At the HSE06+D3 level, 4H-SnS$_2$ (P6$_3$mc) ([11-20] axis strained by +2%, remaining dimensions unchanged) shows a theoretical electronic band gap of 2.19 eV. In experiments on unstrained SnS2 (4-layer polytype, P63mc), the band gap is 2.22 eV (optical absorption).